Bulk modulus: calculated and measured

rock-salt HfC (Fm-3m): calculated: DFT-r2SCAN 246 GPa; DFT-PBEsol 255.4 GPa; PBE0 248 GPa; DFT (LDA) 268.1 GPa; DFT-PBE 240.6 GPa | lab: 241 GPa (298 K); 243 GPa (rock salt, single crystal, from measured single-crystal elastic constants)
normal spinel Zn2SnO4 (Fd-3m): calculated: r²SCAN+D3(BJ)-ATM 177.5 GPa; MACE-MPA-0 (machine-learned potential) 152.6 GPa; DFT-r2SCAN 174.2 GPa; DFT-PBE 149.6 GPa; rigid-ion Morse (force field) 158.5 GPa | lab: 150 GPa (inverse cubic spinel, 300 K, high-pressure synchrotron powder XRD)
hP12-WB2 (P63/mmc): calculated: DFT (LDA) 351 GPa; DFT-HSE06 347.9 GPa; DFT-PBEsol 337.9 GPa; PBE0 350 GPa; DFT-PBE 322 GPa | lab: 349 GPa (powder, ultrasonic)
ScN (Fm-3m): calculated: DFT (LDA) 228.9 GPa; DFT-PBE 199.3 GPa; DFT-r2SCAN 214.5 GPa | lab: 221 GPa (powder, synchrotron XRD in a diamond anvil cell to 53.9 GPa)
ceria (CeO2) (Fm-3m): calculated: DFT-r2SCAN 192 GPa; r²SCAN, Reuss's bound at 300 K 183 GPa; DFT (LDA) 206 GPa; DFT-HSE06 208 GPa; PBE0 209 GPa | lab: 220 GPa (fluorite); 202 GPa (cubic fluorite, high-pressure powder XRD)
CsCl-type YAg: calculated: DFT-PBEsol 75.6 GPa; DFT-PBE 66.63 GPa; DFT (LDA) 82.34 GPa; PET-OMat-S (machine-learned potential) 63.91 GPa; MACE-MPA-0 (machine-learned potential) 61.5 GPa | lab: 70.1 GPa (single crystal, from measured single-crystal elastic constants)
MAX-phase Cr2GeC: calculated: DFT-PBE 183 GPa; DFT (LDA) 235 GPa; DFT-PBEsol 207 GPa; DFT-HSE06 155 GPa; DFT-r2SCAN 95 GPa | lab: 182 GPa (compression to 50 GPa); 169 GPa (powder, synchrotron XRD in a diamond anvil cell to 48 GPa); 165 GPa (sound velocities)
rock-salt YbAs: calculated: vdW-DF2 50.5 GPa; BLYP 51.3 GPa; DFT (LDA) 71.4 GPa; DFT-PBEsol 65.3 GPa; DFT-PBE 58.1 GPa | lab: 85 GPa (295 K, synchrotron powder X-ray diffraction under pressure)
spinel MgGa2O4: calculated: DFT-r2SCAN 186 GPa; DFT-PBE 162.5 GPa; DFT-HSE06 188.5 GPa; MACE-MPA-0 (machine-learned potential) 159.4 GPa; DFT-PBEsol 176.4 GPa | lab: 192 GPa (spinel, single crystal, 298 K, calculated from measured stiffnesses)
microcline KAlSi3O8: calculated: DFT-r2SCAN 64 GPa; DFT-PBEsol 58 GPa | lab: 55.4 GPa (microcline, 298 K, adiabatic, Voigt-Reuss-Hill average); 55 GPa (microcline, ultrasonic); 57.8 GPa (microcline, literature value used as rock-model input)
vacancy-ordered double perovskite Rb2TeBr6: calculated: MACE-MPA-0 (machine-learned potential) 9.26 GPa; DFT-PBE 9 GPa; r²SCAN+rVV10 16.8 GPa; DFT-PBEsol 12.85 GPa | lab: 15.25 GPa (powder, synchrotron X-ray diffraction to 6.8 GPa); 15.2 GPa (by x-ray diffraction under pressure, on a powder)
Y3Fe5O12 garnet: calculated: DFT-PBEsol 160 GPa; DFT-r2SCAN 165 GPa; DFT (LDA) 172 GPa; PBE0 165 GPa; DFT-HSE06 164 GPa | lab: 163.1 GPa (garnet, single crystal, 298 K, from single-crystal stiffnesses)